InGaAlP3 (indium gallium aluminum phosphide) (P3m1) | GFN1-xTB (tight binding) (remark: without LO-TO splitting) | highest zone-center phonon: 408 cm⁻¹
Li3Ga (Fm-3m), on the lattice of Li3Ag | PBE+D3 (remark: without LO-TO splitting) | highest zone-center phonon: 396 cm⁻¹
antiperovskite tetracobalt nitride, ferromagnetic configuration | r²SCAN+rVV10 | density of states within about 0.4 eV of the Fermi level: 0.848 states/eV per atom | spin polarisation near the Fermi level: -76.65 % | largest spin moment on one atom: 2.115 μB; vs experiment: Co4N (Pm-3m): ordered moment 1.48 μB (film, for Co, 300 K, XMCD)
MgTi4O8 (magnesium titanium oxide) (R-3m), biaxially strained by +0.5% in the (0001) plane | DFT (PBEsol) | strain normal to the (0001) plane: -0.360 %
Mg3Zn5O8 (magnesium zinc oxide) (P3m1), +3% [1-100] uniaxial strain | rigid-ion Morse (force field) | volume: 11.8 Å³ per atom
Cs2K2Co3O5 (P-1) | PBE+U | formation energy: -1.34 eV per atom
YRu2Si2 (yttrium ruthenium silicide) (I4/mmm), at a pressure of 8 GPa | DFT (PBEsol) | lattice constant a: 4.081 Å | lattice constant c: 9.343 Å | density: 7.410 g/cm³ | mean distance to the nearest neighbour: 2.485 Å | shortest distance from Si to its first shell of neighbours: 2.331 Å | longest distance from Si to its first shell of neighbours: 2.417 Å; vs experiment: YRu2Si2 (ThCr2Si2-type body-centered tetragonal, I4/mmm) at ambient pressure: a = 4.158, c = 9.546 Å (quoted experimental structure)
TiPdSi2 (titanium palladium silicide) (Pmc21), biaxially strained by +2% in the (010) plane | DFT (PBE) | longest distance from Si to its first shell of neighbours: 2.928 Å | strain normal to the (010) plane: -2.570 %
HfF2I2 (Cmmm), uniaxially strained by +1.6% along [100], zero transverse strain | PBE+D3(BJ) | computed band gap: 1.50 eV
cubic strontium tin oxide, at a pressure of 2.5 GPa | r2SCAN meta-GGA | electron effective mass: 0.23 electron masses
Ti2RuNiSi2 (titanium ruthenium nickel silicide) (R-3m) | DFT (PBEsol) | density of states within about 0.2 eV of the Fermi level: 0.537 states/eV per atom
Mn3Pt9B5 (manganese platinum boride) (Amm2) | DFT (PBE) | largest spin moment on one atom: 3.910 μB